DFT results

formula, symmetry, system, experiment, functional, remark, result
YLuIn2O6, I-42m, -, -, GGA-PBE, -, formation energy -2.2 eV/atom
TiO2, P42/nmc, -, TiO2 (α): density = 4.14 g/cm³, r²SCAN, -, density 4.494 g/cm³; mean distance to the nearest neighbour 1.884 Å; lattice constant a 3.367 Å; lattice constant c 5.205 Å; mean distance from the Ti site to its 4 nearest neighbours 1.884 Å
Fe6Co5Ni, Pmmm, -0.8% uniaxial strain along [010], -, GGA-PBE, -, "density of states within about 0.4 eV of the Fermi level 0.843 states/eV per atom; spin polarisation near the Fermi level -62.05 %; largest spin moment on one atom 2.807 μB; energy relative to the unstrained cell 0.264 meV/atom; uniaxial stress, positive in tension -1.037 GPa"
HfVW2Si4, Pmm2, -, -, PET-OMat-S (machine-learned potential), -, lowest optical phonon at the zone centre (negative if imaginary) 63.31 cm⁻¹
Sc2InAlO6, R3, -, -, GGA-PBEsol, -, hole mass (harmonic mean over directions) 1.628 m_e; shear modulus (Hill average) 81.71 GPa; Young's modulus (Hill average) 214.4 GPa; elastic constant C11 327.3 GPa; elastic constant C12 164.6 GPa
alpha-cristobalite SiO2, P41212, -, "shear modulus = 39.1 GPa (Hill average of Brillouin-scattering elastic constants), Young's modulus = 65.2 GPa (Hill average of Brillouin-scattering elastic constants), C11 = 59.4 GPa (Brillouin scattering), C12 = 3.8 GPa (single crystal, Brillouin scattering), C13 = -4.4 GPa (Brillouin scattering), C33 = 42.4 GPa (single crystal, Brillouin scattering)", MACE-MPA-0 (machine-learned potential), -, shear modulus (Hill average) 40.31 GPa; Young's modulus (Hill average) 68.19 GPa; elastic constant C11 55.34 GPa; elastic constant C12 7.17 GPa; elastic constant C13 -4.15 GPa; elastic constant C33 49.54 GPa
WN, P63/mmc, -, -, optB88-vdW, -, density of states within about 0.2 eV of the Fermi level 0.331 states/eV per atom
Pb2FeNbO6, P4/mmm, "+1.6% biaxial strain in the (001) plane, other dimensions held", "unstrained PbFe0.5Nb0.5O3 (alloy, rhombohedral perovskite, R3): ordered moment = 2.55 μB (polycrystal, for Fe, 4.2 K, neutron diffraction)", r²SCAN, -, "density of states within about 0.2 eV of the Fermi level 0.094 states/eV per atom; spin polarisation near the Fermi level -59.61 %; largest spin moment on one atom 4.126 μB; energy relative to the unstrained cell 7.532 meV/atom; mean in-plane stress, positive in tension 6.072 GPa"
cubic perovskite KMgF3, -, +2.4% biaxial strain in the (001) plane, -, PBE0@PBE, -, theoretical band gap 9.7 eV
CdZnSSe, Cm, -, -, DFT-LDA, -, volume 23 Å³/atom
CaMg9Co2, P6/mmm, -1.6% uniaxial strain along [1-100], -, GGA-PBEsol, -, mean transverse strain 0.646 %
Mo, P63/mmc, -, -, spline MEAM (force field), -, energy relative to the fcc structure 23.05 meV/atom
filled skutterudite LaRu4P12, -, -1.5% biaxial strain in the (001) plane, -, r²SCAN, -, density of states within about 0.4 eV of the Fermi level 0.156 states/eV per atom
Na2Li2TeSe3, P3m1, at 0.5 GPa, -, r²SCAN, -, volume 23 Å³/atom
1T-HfSe2, P-3m1, +1.6% uniaxial strain along [11-20], "unstrained HfSe2 (1T, P-3m1): smallest direct gap = 2.02 eV (reflectivity)", DFT-LDA, doubtful: the gap is so narrow that the bands may be crossed or inverted, theoretical smallest direct gap 1.090 eV
TiNbAl6, C2/m, -, -, PET-OMat-S (machine-learned potential), without LO-TO splitting, highest zone-center phonon frequency 342 cm-1
ilmenite-type LiNbO3, -, -, LiNbO3 (R3c): band gap = 4.0 eV (approximate value), GGA-PBE, -, theoretical band gap 3.9 eV
ordered Hf0.5Zr0.5N, P-6m2, -, -, PET-OMAD-S (machine-learned potential), without LO-TO splitting, highest zone-center phonon frequency 636 cm-1
LiPt2CrO4, P4/nmm, -, -, PBE+U, -, net magnetic moment 0.4 μB/atom
chalcopyrite AgGaSe2, I-42d, -, volume = 24.26 Å³/atom (diffraction), WC, -, volume 25 Å³/atom
Bi2RuAlO6, P4/mmm, at 8 GPa, -, vdW-DF-C09, -, net magnetic moment 0.0 μB/atom
CuPt-ordered InP0.5As0.5, -, -0.5% uniaxial strain along [0001], -, GFN1-xTB (tight binding), -, volume 27 Å³/atom
TiNb2MoN4, P3m1, +0.5% biaxial strain in the (11-20) plane, -, r²SCAN, -, strain normal to the (11-20) plane -0.345 %
fluorite-type ScH2, -, -, -, DFT-LDA, -, theoretical band gap 0.0 eV